First-principles data

Within PET-OMAD-S (machine-learned potential), cubic Ag7Ge (Fm-3m) is found to have a volume of 17 Å³ per atom.

Within PBEsol, orthorhombic In2Au (Pnma) ((100) biaxial strain, ε = +1.6%) is found to have a density of states within about 0.4 eV of the Fermi level of 0.392 states/eV per atom, an energy relative to the unstrained cell of 2.638 meV/atom and a mean in-plane stress, positive in tension of 1.273 GPa.

Within LDA, Co4Ag3Al (Cm) (remark: doubtful: it includes the strain energy of another functional's geometry) is found to have an energy of formation of 0.1 eV per atom.

Within PBEsol, orthorhombic GaPdNiSrSi (Pma2) is found to have a volume of 18 Å³ per atom.

orthorhombic AlGa2N2P (Imm2) ((010) biaxial strain, ε = +0.5%) was studied in HSE06, where its theoretical smallest direct gap equals 1.275 eV and its median energy of the optical transitions equals 6.970 eV.

Within BEEF-vdW, orthorhombic Al4OsLa (Pmma) is found to have a volume of 20 Å³ per atom.

cubic Li7Co (Fm-3m) was studied in HSE06 (remark: not the ground state; doubtful), where its shear modulus (Hill average) equals 9.74 GPa, its Young's modulus (Hill average) equals 24.77 GPa, its elastic constant C11 equals 24.56 GPa, its elastic constant C12 equals 14.87 GPa, its elastic constant C44 equals 15.48 GPa and its Poisson's ratio (Hill average) equals 0.272.

Within SevenNet-0 (machine-learned potential), orthorhombic Ni3CoPd2Ir2Si4 (Amm2) is found to have an energy of formation of -0.6 eV per atom.

monoclinic C8H20AsLiO4 (C2/c) (at 6 GPa) was studied in mTASK, where its net moment equals 0.1 μB per atom.

Within PBEsol, hexagonal gadolinium oxide (P-3m1) ((11-20) biaxial strain, ε = +1.6%) is found to have a volume of 14 Å³ per atom. Measurements on unstrained Gd2O3 (Ia-3) find a volume of 15.80 Å³/atom (293 K, diffraction).

monoclinic CsHTe (P21/m) was studied in PBEsol (remark: doubtful), where its mean electron mass equals 0.66 electron masses.

triclinic K2BaGeSSe3 (P1) was studied in PBEsol, where its energy of formation equals -1.2 eV per atom.

tetragonal WHfO4 (I41md) (at the lattice parameters of IrWO4) was studied in optB88-vdW, where its density of states within about 0.4 eV of the Fermi level equals 0.379 states/eV per atom.

CsHgTlCl6 (P312) was studied in PBEsol, where its mean electron mass equals 0.86 electron masses.

cubic SnAgRhHf (F-43m) was studied in HSE06, where its theoretical band gap equals 0.0 eV.

Within LDA, Li2BaSiSe4 (I-42m) (remark: doubtful: it includes the strain energy of another functional's geometry) is found to have an energy of formation of -1.2 eV per atom.